Computed values

According to MACE-MPA-0 (machine-learned potential), CoNiSi4 (R-3m) has a cell volume per atom of 13.1 Å^3/atom.

According to r2SCAN+rVV10, InTe (P63/mmc) has a cell volume per atom of 36.1 Å^3/atom. Experiment gives InTe (Fm-3m) a volume of 29.22 Å³/atom (diffraction).